Crystal	Symmetry	System	Functional	Volume [Å³/atom]	lab value
CsNaLiP	R3m, no. 160	-	r2SCAN meta-GGA	30.7	-
TiVC	Pmn21	-	r2SCAN+SOC	12.0	-
VP2	C2/m	-	r2SCAN meta-GGA	13.6	-
MgZn2CdS2Se2	Pm, no. 6	-	PBEsol+U	22.7	-
VSb2	I4/mcm, no. 140	-	HSE06 hybrid DFT	19.5	volume 20.18 Å³/atom (293 K, diffraction)
Pt7Sn	Fm-3m, no. 225	-	r2SCAN meta-GGA	15.8	-
InGa2PBi2	P3m1, no. 156	-	r2SCAN meta-GGA	29.9	-
r-BN	-	-1% equibiaxial strain in (0001)	DFT-LDA	8.3	unstrained BN (F-43m): volume 5.91 Å³/atom (diffraction)
Ti2WNi	Fm-3m, no. 225	-	r2SCAN meta-GGA	14.5	-
Hg3Zn2Se5	R3m, no. 160	-	DFT (PBEsol)	26.2	-
NaAlSbH	P63mc, no. 186	-	DFT-LDA	21.1	-
Pt2AuCu5	I4/mmm, no. 139	-	HSE06 hybrid DFT	13.6	-